Simulation summary

NiI3 (space group R-3, rhombohedral), freestanding sheet, layer count 1; SevenNet-0 (machine-learned potential) (remark: doubtful: it includes the strain energy of another functional's geometry); formation energy per atom -0.26 eV atom⁻¹
CaPtCuGa2 (space group I-4m2), (100) surface, 4.1 Å film; DFT-PBEsol; surface formation energy 1.04 J m⁻²
YRh3B2 (space group P6/mmm, hexagonal), substitutional C on the B site, substitution level 1/12; SOGGA; average DOS within approximately ±0.4 eV of the Fermi level 0.381 states/eV per atom
K4ZnSb2 (space group R-3m, rhombohedral), (10-10) face, slab thickness = 5.1 Å; HISS+SOC; valence band maximum below the vacuum level 2.12 eV
Sr2SnO4 (space group Cmce, orthorhombic), substitutional P on the Sn site, 16.7% P-doped; HLE17; theoretical maximum gap around the Fermi energy 2.861 eV; theoretical energy of the lowest unoccupied state relative to the highest occupied state 0.000 eV [lab value: undoped Sr2SnO4 (Cmce): optical gap = 4.6 eV (roughly, at an unstated temperature, by optical absorption)]
PtAgF4 (space group Fmmm), Rh substituting for Pt, 1 in 4; hybrid DFT (HSE06) (remark: doubtful: it relaxed to a cell whose proportions differ from the given one's by over 8%); substitution energy E_sub -3.19 eV
Ag2ZnGeTe4 (space group I-4, tetragonal), substitutional Ga on the Ge site, substitution level 1/4; BEEF-vdW (remark: doubtful: it includes the strain energy of another functional's geometry); substitution energy E_sub -0.46 eV
In7GaTe3Se5 (space group P3m1, trigonal); HISS; theoretical maximum gap around the Fermi energy 0.917 eV; theoretical energy of the lowest unoccupied state relative to the highest occupied state 0.917 eV
CoSn4 (space group Ccce, orthorhombic), (010) face, slab thickness = 23.0 Å; hybrid DFT (HSE06) (remark: doubtful); average DOS within approximately ±0.2 eV of the Fermi level 0.287 states/eV per atom
LaIrSbO (space group P4/nmm, tetragonal), (100) face, slab thickness = 6.3 Å; HSEsol+SOC; work function 3.58 eV
Mg4Ag5Sn (space group P4/mmm, tetragonal), (110) face, slab thickness = 7.2 Å; DFT-PBEsol; surface formation energy 0.81 J m⁻²
MgPt5Pd2 (space group I4/mmm, tetragonal), (100) face, slab thickness = 7.8 Å; EAM (force field); surface formation energy 1.75 J m⁻²
ordered ZnSe0.25Te0.75 (space group P3m1, trigonal); DFT-PBEsol; C13 29.62 GPa; C33 104.4 GPa; C44 20.04 GPa; ν_H 0.301
ScFe6Ge4 (space group R-3m), (0001) surface, 6.5 Å film; vdW-DF2 (remark: not the ground state); work function 5.19 eV
Ta2SnSe4 (space group Imm2, orthorhombic), (100) face, slab thickness = 8.5 Å; TM; average DOS within approximately ±0.2 eV of the Fermi level 0.422 states/eV per atom
Ca2AgGaN (space group P21/m, monoclinic), (001) face, slab thickness = 14.7 Å; vdW-DF-C09; work function 1.38 eV
Ba2SiTe4 (space group Ama2, orthorhombic); DFT (LDA) (remark: doubtful); direction-averaged hole mass m_h (harmonic mean) 1.519 mₑ
chalcopyrite AgAlTe2; DFT (LDA); V/N 29.1 Å3/atom [lab value: volume = 29.31 Å³/atom (diffraction)]
Ta5NbW6 (space group Immm, orthorhombic), (001) face, slab thickness = 20.4 Å; hybrid DFT (HSE06); theoretical E_g 0.00 eV
TiClI2 (space group Cmcm), neutral Ti vacancy, 32-atom cell; rVV10 (remark: doubtful: the moment doesn't fit the electron count, so bands are partly filled on this k-mesh); average DOS within approximately ±0.4 eV of the Fermi level 0.702 states/eV per atom; electron spin polarization in an energy window around E_F 9.38 %; net magnetic moment of the simulation cell (spin only) 0.548 μB; maximum site-projected spin moment 0.356 μB
NbZnGa (space group P4/nmm, tetragonal), (100) face, slab thickness = 7.3 Å; r2SCAN+SOC; theoretical E_g 0.00 eV
CaSc4Ni5 (space group P4/mmm, tetragonal), (110) face, slab thickness = 9.0 Å; BEEF-vdW; average DOS within approximately ±0.2 eV of the Fermi level 0.683 states/eV per atom
ordered NbAs0.25P0.75 (space group Cm, monoclinic), substitutional C on the As site (site 1 of 2), substitution level 1/4; DFT (r2SCAN); substitution energy E_sub 2.11 eV
Ca2Zn2SiGe (space group P-6m2, hexagonal), (11-20) face, slab thickness = 8.4 Å; r2SCAN+D3(BJ); surface formation energy 1.37 J m⁻²
Y6AlSb2 (space group P-62m, hexagonal), neutral C in an interstitial position, 27 atoms/cell; DFT-PBEsol; average DOS within approximately ±0.4 eV of the Fermi level 1.198 states/eV per atom
CsCl-type PdIn, substitutional Ru on the Pd site, substitution level 1/16; MACE-MPA-0 (machine-learned potential); substitution energy E_sub 0.98 eV
Fe3S (space group I-4, tetragonal), (100) face, slab thickness = 8.9 Å; HISS; average DOS within approximately ±0.2 eV of the Fermi level 0.181 states/eV per atom; electron spin polarization in an energy window around E_F -34.44 %; maximum site-projected spin moment 3.109 μB
HfTa5C6 (space group P-3m1, trigonal), substitutional W on the Hf site, substitution level 1/4; r2SCAN+SOC (remark: doubtful: it includes the strain energy of another functional's geometry); substitution energy E_sub 2.86 eV
orthorhombic perovskite YScO3; DFT (LDA); theoretical E_g 4.41 eV [lab value: YScO3 (phase not stated): band gap = 5.8 eV (film, co-sputtered on Ge)]
MoAl4 (space group I4/m, tetragonal), (100) face, slab thickness = 9.8 Å; hybrid DFT (HSE06); theoretical E_g 0.00 eV
MoIn2SbO8 (space group Cmmm, orthorhombic), neutral missing O atom (next to 1 Mo), 24 atoms/cell; PBEsol+DMFT (remark: not the ground state); largest screened d-shell local moment in the paramagnetic phase 0.896 μB; instantaneous d-shell moment (maximum over sites) 1.680 μB
stannite Cu2CdSiTe4 (space group I-42m), Re substituting for Cd, 1 in 4; DFT (r2SCAN) (remark: doubtful: the moment doesn't fit the electron count, so bands are partly filled on this k-mesh); net magnetic moment of the simulation cell (spin only) 1.859 μB; maximum site-projected spin moment 1.080 μB